Relaxed structures from a DFT study of interstitial As in ZrSiO4 (I41/amd)

They can include metastable forms and reference structures, such as a clean host or a free molecule. Learned potentials proposed many of the starting structures, and made any amorphous part.

A periodic cell (AsO64Si16Zr16, atomic moments summing to 0.7 μB), relaxed in r2SCAN with forces of up to 0.11 eV/Å left:
97
Lattice="6.6226 -6.6226 5.988 6.6226 6.6226 5.988 -6.6226 -6.6226 5.988" pbc="T T T"
O 1.176 -2.312 2.749
O -1.275 -1.742 2.664
As 1.339 -0.331 2.732
Zr 3.417 1.697 3.728
Si -0.106 -1.695 3.801
O 3.384 -2.865 4.177
O 3.497 -0.409 4.219
O -0.109 -2.89 4.901
O -0.266 -0.493 4.97
Zr -0.01 -4.962 5.241
Si 3.343 -1.65 5.253
O -2.094 -4.888 5.602
O 4.49 -4.929 5.63
O 2.074 1.615 5.608
O -4.542 -5.005 5.745
O 2.069 -4.953 5.668
O 4.516 1.69 5.663
O 2.074 -1.638 6.27
O 4.526 -1.66 6.358
Si 3.296 -4.957 6.731
Si -3.249 -4.938 6.735
Zr 6.61 -1.599 6.731
Si 3.275 1.653 6.716
Zr 6.583 4.92 6.73
Zr -0.042 -1.659 6.769
O 6.359 -6.038 7.094
O 6.537 -3.64 7.131
O 6.547 2.84 7.101
O -0.001 -6.183 7.168
O 0.003 -3.749 7.184
O 6.617 0.447 7.165
O 3.316 -6.179 7.804
O -2.945 -6.115 7.794
O -3.301 -3.719 7.813
O 3.303 -3.742 7.808
O 3.29 0.441 7.798
O 3.252 2.877 7.786
Zr -3.212 -8.342 8.205
Zr 3.297 -8.277 8.229
Si 0.02 -4.966 8.238
Si 6.478 -4.827 8.193
Zr 3.3 -1.649 8.233
Si 6.607 1.669 8.231
O -1.169 -8.279 8.628
O 1.238 -8.249 8.66
O -1.229 -1.637 8.687
O 1.218 -1.637 8.664
O 5.381 -1.636 8.687
O 7.827 -1.644 8.664
O 7.826 -4.852 9.168
O 1.237 -4.984 9.306
O -1.166 -4.896 9.349
O 7.823 1.638 9.305
O 5.383 1.672 9.285
O 5.374 -4.89 9.355
Si 0.021 -8.258 9.727
Zr 3.287 -4.966 9.742
Si 6.611 -1.653 9.739
Si 0.005 -1.63 9.741
Zr 3.304 1.663 9.729
Zr 9.92 1.667 9.735
O 3.287 -2.875 10.147
O 3.269 -9.495 10.159
O 3.324 -7.055 10.17
O 9.925 -2.868 10.16
O 3.3 -0.427 10.169
O 9.921 -0.422 10.162
O 0.002 -9.474 10.788
O -0.015 -7.034 10.791
O 0.017 -2.861 10.804
O 6.638 -2.884 10.803
O 0.011 -0.424 10.826
O 6.609 -0.438 10.815
Zr -0.025 -11.555 11.217
Si 3.29 -8.281 11.239
Zr 0.002 -4.957 11.235
Si 3.298 -1.662 11.224
Si 9.924 -1.642 11.224
Zr 6.582 -4.971 11.279
O 2.084 -4.964 11.666
O 4.52 -4.964 11.669
O 2.056 -8.258 12.291
O 2.092 -1.69 12.311
O 4.543 -1.697 12.27
O 11.145 -1.656 12.288
O 8.707 -1.643 12.294
O 4.471 -8.317 12.354
Si 3.304 -4.989 12.735
Zr 6.633 -1.644 12.716
O 6.635 -6.168 13.181
O 6.633 -3.743 13.152
O 3.292 -6.204 13.799
O 3.356 -3.79 13.811
Zr 3.29 -8.27 14.228
Si 6.627 -4.951 14.243
O 5.402 -4.963 15.302
O 7.841 -4.946 15.319

A periodic cell (AsO64Si16Zr16, atomic moments summing to 0.7 μB), relaxed in r2SCAN with forces of up to 0.11 eV/Å left:
97
Lattice="6.6226 -6.6226 5.988 6.6226 6.6226 5.988 -6.6226 -6.6226 5.988" pbc="T T T"
O -1.184 -1.732 2.61
O 1.209 -1.662 2.674
Si -0.013 -1.672 3.74
Zr 3.303 1.634 3.748
O 3.292 -2.897 4.196
O 3.301 -0.451 4.173
O -0.016 -2.896 4.794
O 0.018 -0.455 4.814
Zr -0.008 -4.975 5.239
Si 3.309 -1.667 5.248
O -4.534 -4.955 5.679
O -2.094 -5.009 5.668
O 2.083 -4.979 5.678
O 4.531 -4.991 5.656
O 2.078 1.642 5.67
O 4.523 1.647 5.67
O 2.094 -1.67 6.324
O 4.54 -1.64 6.313
Si -3.309 -4.989 6.748
Si 3.318 -4.981 6.733
Zr -0.005 -1.665 6.738
Si 3.297 1.645 6.733
Zr 6.612 4.969 6.743
Zr 6.627 -1.696 6.788
O -0.078 -3.749 7.099
O 6.662 0.419 7.105
O 0.038 -6.197 7.242
O 6.62 -6.194 7.174
O 6.62 -3.758 7.179
O 6.589 2.861 7.161
O -3.332 -6.223 7.8
O 3.345 -6.187 7.819
O 3.353 -3.736 7.779
O 3.298 0.429 7.803
O 3.311 2.866 7.797
O -3.272 -3.808 7.863
Zr -3.368 -8.291 8.228
Zr 3.359 -8.318 8.227
Si 6.645 -4.975 8.244
Si -0.029 -4.904 8.232
Zr 3.299 -1.645 8.225
Si 6.625 1.62 8.213
O 1.071 -8.543 8.591
O -1.328 -8.365 8.628
O -1.218 -1.652 8.68
O 1.216 -1.657 8.665
O 5.399 -1.645 8.661
O 7.824 -1.643 8.69
O -1.248 -4.956 9.31
O 7.86 -4.986 9.309
O 5.445 -4.922 9.32
O 1.148 -4.601 9.292
O 5.401 1.597 9.283
O 7.837 1.635 9.296
Si -0.14 -8.424 9.69
Zr 3.375 -4.868 9.702
Si -0.001 -1.635 9.735
Zr 3.31 1.641 9.726
Zr 9.927 1.644 9.73
Si 6.606 -1.651 9.752
O 3.398 -9.553 10.149
O 3.313 -2.824 10.125
O 3.968 -7.102 10.234
As 1.986 -6.94 10.217
O 9.915 -2.885 10.184
O 3.282 -0.418 10.157
O 9.916 -0.438 10.161
O -0.115 -7.075 10.665
O 6.619 -2.876 10.811
O -0.072 -2.822 10.846
O 0.017 -0.419 10.804
O 6.601 -0.437 10.828
O -0.078 -9.528 10.852
Zr -0.001 -11.614 11.239
Zr 6.611 -4.981 11.232
Zr -0.042 -4.862 11.213
Si 9.909 -1.651 11.239
Si 3.291 -1.635 11.224
Si 3.351 -8.384 11.285
O 4.52 -4.894 11.663
O 2.064 -4.781 11.704
O 2.067 -1.671 12.288
O 4.507 -1.653 12.286
O 8.703 -1.645 12.323
O 11.139 -1.639 12.301
O 4.545 -8.387 12.386
O 2.148 -8.545 12.455
Si 3.306 -4.936 12.738
Zr 6.588 -1.681 12.714
O 6.585 -3.788 13.115
O 6.609 -6.209 13.153
O 3.292 -6.204 13.754
O 3.315 -3.752 13.843
Si 6.613 -4.982 14.216
Zr 3.315 -8.321 14.254
O 5.398 -4.976 15.292
O 7.835 -4.962 15.289

A periodic cell (AsO64Si16Zr16, charge -2, atomic moments summing to 0.8 μB), relaxed in r2SCAN:
97
Lattice="6.6226 -6.6226 5.988 6.6226 6.6226 5.988 -6.6226 -6.6226 5.988" pbc="T T T"
O -1.145 -1.786 2.563
O 1.262 -1.685 2.669
Si 0.008 -1.688 3.702
Zr 3.353 1.634 3.75
O 3.342 -2.891 4.179
O 3.3 -0.454 4.185
O -0.025 -2.899 4.779
O 0.03 -0.464 4.772
Zr 0.006 -4.985 5.233
Si 3.308 -1.679 5.254
O -2.084 -5.01 5.649
O 4.545 -4.998 5.642
O -4.52 -4.978 5.683
O 2.104 -4.942 5.652
O 2.083 1.658 5.666
O 4.524 1.654 5.651
O 2.058 -1.683 6.291
O 4.468 -1.754 6.386
Si -3.286 -4.99 6.74
Si 3.33 -4.974 6.718
Zr -0.036 -1.671 6.703
Zr 6.601 -1.693 6.736
Si 3.315 1.649 6.723
Zr 6.641 4.936 6.716
O -0.112 -3.752 7.079
O 0.107 -6.182 7.203
O 6.643 -6.212 7.158
O 6.608 -3.775 7.155
O 6.698 0.409 7.154
O 6.597 2.849 7.157
O -3.294 -6.221 7.8
O 3.308 -6.195 7.779
O 3.375 -3.755 7.782
O 3.312 0.423 7.787
O 3.357 2.863 7.795
O -3.199 -3.821 7.862
Zr -3.274 -8.285 8.24
Zr 3.334 -8.289 8.238
Si 6.656 -4.989 8.224
Si 0.031 -4.905 8.218
Zr 3.298 -1.668 8.23
Si 6.639 1.631 8.22
O 1.137 -8.733 8.454
O -1.197 -8.273 8.621
O -1.214 -1.661 8.647
O 1.215 -1.656 8.643
O 5.415 -1.635 8.647
O 7.848 -1.657 8.693
O 1.228 -4.49 9.205
O -1.179 -5.015 9.303
O 5.45 -4.961 9.297
O 7.885 -4.979 9.281
O 5.415 1.603 9.288
O 7.855 1.673 9.298
Si 0.053 -8.315 9.695
Zr 3.337 -4.931 9.703
Si 0.001 -1.656 9.717
Si 6.62 -1.655 9.735
Zr 9.952 1.646 9.71
Zr 3.317 1.666 9.714
O 3.95 -7.191 10.043
O 3.386 -2.822 10.108
O 9.948 -0.43 10.132
O 3.299 -9.532 10.158
O 9.953 -2.883 10.157
O 3.296 -0.412 10.154
As 1.693 -6.828 10.382
O 0.024 -9.551 10.787
O 6.616 -2.889 10.787
O -0.068 -2.837 10.826
O 0.027 -0.426 10.778
O 6.618 -0.435 10.803
O -0.539 -7.212 10.901
Zr 0.02 -11.599 11.216
Si 3.262 -8.27 11.232
Zr 6.61 -5 11.198
Zr 0.026 -4.949 11.216
Si 3.321 -1.641 11.216
Si 9.945 -1.646 11.209
O 4.517 -5.001 11.627
O 2.107 -4.516 11.723
O 4.505 -8.274 12.323
O 2.107 -1.651 12.29
O 4.536 -1.651 12.286
O 8.717 -1.636 12.254
O 11.154 -1.627 12.289
O 2.153 -8.641 12.474
Si 3.31 -4.898 12.713
Zr 6.636 -1.713 12.721
O 6.633 -6.234 13.131
O 6.51 -3.841 13.06
O 3.237 -6.172 13.734
O 3.438 -3.743 13.852
Zr 3.306 -8.32 14.203
Si 6.621 -5.001 14.189
O 7.854 -4.987 15.249
O 5.418 -5.018 15.279
